DFT (LDA) run on germanium dioxide (I4̄) finished: theoretical largest Eg near the Fermi energy = 3.745 eV, theoretical gap between the highest occupied and lowest unoccupied levels = 3.745 eV [experiment: GeO2 (rutile, P42/mnm): band gap 4.68 eV]
hybrid DFT (HSE06) run on wurtzite-stannite CdGeLi₂S₄ finished: theoretical largest Eg near the Fermi energy = 3.464 eV, theoretical gap between the highest occupied and lowest unoccupied levels = 3.464 eV [experiment: band gap 3.1 eV (powder, diffuse reflectance)]
DFT (r2SCAN) run on Al₂BP₃ (Cm), Cd_Al (site 1 of 4), on 1 of 24 sublattice sites finished: theoretical largest Eg near the Fermi energy = 1.073 eV, theoretical gap between the highest occupied and lowest unoccupied levels = 0.000 eV
DD-r2SCANH run on CsGdS₂ (P6₃/mmc) finished: theoretical largest Eg near the Fermi energy = 3.339 eV, theoretical gap between the highest occupied and lowest unoccupied levels = 3.339 eV, maximum spin magnetic moment on a single atom = 7.029 μ_B
hybrid DFT (HSE06) run on Al₂GaInSb₄ (I4̄), Tl_In, on 1 of 5 sublattice sites finished: theoretical largest Eg near the Fermi energy = 1.255 eV, theoretical gap between the highest occupied and lowest unoccupied levels = 1.255 eV
DSH run on MgSSe₃Zn₃ (Cm) finished: theoretical largest Eg near the Fermi energy = 3.454 eV, theoretical gap between the highest occupied and lowest unoccupied levels = 3.454 eV
PBEsol0 run on LiCd2AlSe4 (I-4), neutral Se vacancy, 40-atom cell finished: theoretical largest Eg near the Fermi energy = 3.052 eV, theoretical gap between the highest occupied and lowest unoccupied levels = 3.052 eV
hybrid DFT (HSE06) run on Mg₂Pb₅S₇ (C2/m), Sb_S (site 1 of 4), on 1 of 21 sublattice sites finished: theoretical largest Eg near the Fermi energy = 0.455 eV, theoretical gap between the highest occupied and lowest unoccupied levels = 0.000 eV
DFT-PBEsol run on AgGaSTe (I2₁2₁2₁) finished: theoretical largest Eg near the Fermi energy = 0.511 eV, theoretical gap between the highest occupied and lowest unoccupied levels = 0.511 eV
hybrid DFT (HSE06) run on AlGd₃MgS₇ (P6₃) finished: theoretical largest Eg near the Fermi energy = 3.335 eV, theoretical gap between the highest occupied and lowest unoccupied levels = 3.335 eV, maximum spin magnetic moment on a single atom = 7.016 μ_B
DFT (r2SCAN) run on copper indium telluride (I4̄2d), Lu_In, on 1 of 8 sublattice sites finished: theoretical largest Eg near the Fermi energy = 0.574 eV, theoretical gap between the highest occupied and lowest unoccupied levels = 0.574 eV [experiment: undoped CuInTe2 (I-42d): band gap 1.06 eV]
DD-PBE0 run on Be₂GeP₄Si (I4̄) finished: theoretical largest Eg near the Fermi energy = 1.426 eV, theoretical gap between the highest occupied and lowest unoccupied levels = 1.426 eV
PBE0 run on In₂Mg₃O₈Sn (Cm) finished: theoretical largest Eg near the Fermi energy = 3.802 eV, theoretical gap between the highest occupied and lowest unoccupied levels = 3.802 eV
DD-PBE0 run on Li₂MnO₆Te (C2), neutral Hᵢ, 30-atom host supercell finished: theoretical largest Eg near the Fermi energy = 3.278 eV, theoretical gap between the highest occupied and lowest unoccupied levels = 3.278 eV, total spin moment per cell = 10 μ_B, maximum spin magnetic moment on a single atom = 3.426 μ_B
BEEF-vdW run on titanium trisulfide (P2₁/m), Zr_Ti, on 1 of 8 sublattice sites finished: theoretical largest Eg near the Fermi energy = 0.422 eV, theoretical gap between the highest occupied and lowest unoccupied levels = 0.422 eV [experiment: undoped TiS3 (P21/m): optical gap 1.0 eV (rounded literature value)]
SOGGA11-X run on Pb₇SeTe₆ (I4/mmm) finished: theoretical largest Eg near the Fermi energy = 2.416 eV, theoretical gap between the highest occupied and lowest unoccupied levels = 2.416 eV